Calculated properties

formula & symmetry & system & method & theoretical bandgap energy [eV] & measured \\
\hline
Zr$_2$HgCdS$_6$ & R32 & ε$_{biax}$ = +1.6% in the (0001) plane, all other strains zero & GGA-PBEsol & 0.75 & - \\
ordered In$_{0.75}$Ga$_{0.25}$P & P$\bar{4}$3m & - & GW (G0W0 from PBEsol) & 1.35 & In0.75Ga0.25P (P63mc): band gap 1.6 eV (nanostructure, 10 K, photoluminescence assigned to band-to-band emission) \\